Simulation summary

## rock-salt lithium iodide, at 1 gigapascals
DFT-PBEsol results
remark: without LO-TO splitting
highest zone-center phonon: 185 cm⁻¹
lab value: LiI (Fm-3m): highest zone-centre phonon = 144 cm⁻¹ (film, far-infrared transmission)